First-principles data

With DFT (PBEsol), we obtain for Ba1 Hf2 O6 Sr1 (Imm2) a density ρ of 8.122 g cm⁻³, an average nearest-neighbour interatomic distance of 2.178 Å, an a of 5.813 Å, a length of lattice vector b of 8.185 Å, a lattice parameter c of 5.826 Å and an average Hf-site bond length (6 nearest neighbors) of 2.072 Å.
With DFT-LDA, we obtain for TiWO5 (Amm2) (+1.6% uniaxial strain along [010], other dimensions held) an electronic density of states near the Fermi level (within about 0.2 eV) of 0.085 states/eV per atom, an energy difference ΔE with respect to the unstrained lattice of 3.796 meV per atom and a uniaxial normal stress (compression negative) of 6.445 GPa.
With r2SCAN+D3(BJ), we obtain for Pt2S2SeTe (C2/m) an a of 12.59 Å, a length of lattice vector b of 3.695 Å, a lattice parameter c of 12.75 Å, a density ρ of 8.400 g cm⁻³, an average nearest-neighbour interatomic distance of 2.449 Å and a β (conventional cell) of 118.2 °.
Calculations on cubic germanium telluride with DFT (PBEsol) yield a computed band gap Eg of 0.17 eV. Experimentally, GeTe (R3m) has an optical gap of 0.8 eV (crystalline, approximate absorption edge, probably Burstein-shifted above the true gap).
Calculations on cubic indium nitride with LAK yield a V/N of 16.2 Å³/atom. Experimentally, InN (P63mc) has a volume of 15.39 Å³/atom (diffraction).
Calculations on NiCu3 (Cmmm) (at 1.5 GPa) with SCAN yield a computed band gap Eg of 0.00 eV. Measurements on Cu0.75Ni0.25 (alloy, Fm-3m) at ambient pressure find a band gap of 0 eV (metallic, no gap).
Calculations on Zn2SSe (P-4m2) (+0.75% biaxial strain in the (110) plane) with Stillinger-Weber (force field) yield an energy difference ΔE with respect to the unstrained lattice of 0.911 meV per atom and an average in-plane stress (tensile positive) of 0.904 GPa.
With rev-vdW-DF2, we obtain for beta-H₂CoO₂ (-1.5% equibiaxial strain in (0001), other strain components zero) a spin polarization near the Fermi level of -99.84 %, a maximum site-projected spin moment of 2.607 μB, an energy difference ΔE with respect to the unstrained lattice of 2.172 meV per atom and an average in-plane stress (tensile positive) of -3.081 GPa.
With PBE+D3(BJ), we obtain for In1 Sn1 (P6₃/mmc) a V/N of 29.1 Å³/atom.
With TPSS, we obtain for Nb₂C (diniobium carbide) (Pnma) an electronic density of states near the Fermi level (within about 0.4 eV) of 0.426 states/eV per atom.
With WC, we obtain for S5 Se1 Zn6 (P3m1) a computed band gap Eg of 1.54 eV.
Calculations on Mo1 N2 W1 (P6₃/mmc) (-0.75% strain applied along the [0001] axis) with r2SCAN meta-GGA yield an electronic density of states near the Fermi level (within about 0.2 eV) of 0.329 states/eV per atom.
With r2SCAN+D3(BJ)-ATM, we obtain for SnSiO4 (F-43m) a G_Hill of 24.08 GPa, a Young's modulus (Voigt–Reuss–Hill average) of 67.62 GPa, an elastic stiffness coefficient c11 of 133.4 GPa, an elastic stiffness coefficient c12 of 109.6 GPa and an elastic stiffness coefficient c44 of 38.47 GPa.
Calculations on Au2 Pb1 Sn1 Te4 (I-4) with DFT (PBEsol) (remark: without LO-TO splitting) yield an ω_max(Γ) of 157 cm-1.
Calculations on Al3 As1 N1 P1 (P3m1) (+0.75% strain applied along the [0001] axis) with vdW-DF-cx yield an energy difference ΔE with respect to the unstrained lattice of 0.455 meV per atom and a uniaxial normal stress (compression negative) of 1.145 GPa.
Calculations on Cu4 O8 Si1 Sn1 (P2/m) (-1.5% equibiaxial strain in (001)) with DFT (PBE) (remark: doubtful: the average over energy may be far from the value at the Fermi level itself, and can even change the other way) yield an electronic density of states near the Fermi level (within about 0.4 eV) of 0.543 states/eV per atom.
With HSE06@PBE, we obtain for Tl₂SnCl₆ (thallium hexachlorostannate) (Fm-3m) a computed band gap Eg of 3.73 eV.
Calculations on Ga1 N5 Sc2 Y2 (I4/mmm) (same cell size and shape as Y₂Sc₂InN₅) with DFT (PBEsol) yield a computed band gap Eg of 0.26 eV.
Calculations on a nanosheet of In4 S1 Se3 with HSE06@PBE (remark: doubtful) yield an electron affinity (EA) of 4.31 eV.
With MEAM (force field), we obtain for Co1 Fe2 Mn1 (R-3m) a minimum optical phonon frequency ω_min at the Γ point (imaginary modes negative) of 80.62 cm-1.
Calculations on cubic perovskite cesium cadmium fluoride with r2SCAN meta-GGA yield an electron band mass of 0.42 m₀.
Calculations on rock salt niobium nitride (same cell size and shape as HfN) with rev-vdW-DF2 yield an electronic density of states near the Fermi level (within about 0.2 eV) of 0.554 states/eV per atom.
Calculations on O6 Sn1 Sr2 Ti1 (I4/m) (uniaxial ε_[100] = +1.6%, ε⊥ = 0) with rigid-ion Morse (force field) (remark: doubtful: this method may have relaxed the cell to another structure than the given one) yield an energy difference ΔE with respect to the unstrained lattice of 2.901 meV per atom and a uniaxial normal stress (compression negative) of 4.464 GPa.
Calculations on Sc3GaO6 (R3) (-3% biaxial strain in the (11-20) plane) with PET-MAD-S 1.6 (machine-learned potential) yield a V/N of 10.8 Å³/atom.